First-principles data

ordered Ge0.25Si0.75 (space group I-42d)
functional: DFT (PBEsol)
theoretical band-gap energy: 0.45 eV

KAsF6 (space group R-3), -3% uniaxial strain along [0001]
functional: DFT (PBEsol)
theoretical band-gap energy: 5.30 eV

ordered Sn0.5Ge0.5O (space group P4mm)
functional: DFT-LDA
theoretical band-gap energy: 0.35 eV

GaAl2N3 (space group I4/mmm), +1.6% biaxial strain in the (001) plane
functional: HSE06 hybrid DFT
theoretical band-gap energy: 3.89 eV
expt.: GaAl2N3 (alloy, P63mc): band gap 4.87 eV (film, optical transmittance and reflectance)

Fr2NaTl3Cl6 (space group Amm2)
functional: HISS+SOC
theoretical band-gap energy: 3.84 eV

Li2H6PtO6 (space group P-3), -2.25% biaxial strain in the (0001) plane, other dimensions held
functional: GLLB-SC
theoretical band-gap energy: 4.39 eV

GaAsS4 (space group I-4), at 1.5 GPa
functional: HSE06 hybrid DFT
theoretical band-gap energy: 2.68 eV

V2Al3 (space group P4/m), on the lattice of Ti2Al3
functional: LAK
theoretical band-gap energy: 0.00 eV